Benchmark for C4H12F3FeN2O4S (P-1)

Volume: calculated: r2SCAN+rVV10 8.3 Å³/atom | experiment: 8.73 Å³/atom (293 K, diffraction)